DFT results

formula & space group & measured & theory & remark & magnetic moment [μ_B/atom] \\
\hline
LuCoC$_{2}$ & Amm2, #38 & - & r2SCAN+D3 & - & 0.00 \\
NaV$_{2}$O$_{4}$ & C2/c, #15 & - & LDA & - & 0.00 \\
Rh2VSn & I4/mmm & - & HSEsol & in its own antiferromagnetic order & 0.00 \\
trippkeite (CuAs$_{2}$O$_{4}$) & - & net moment 0.15 μB/atom (at 1.85 K, by SQUID magnetometry, on randomly oriented crystals) & r2SCAN+U & - & 0.14 \\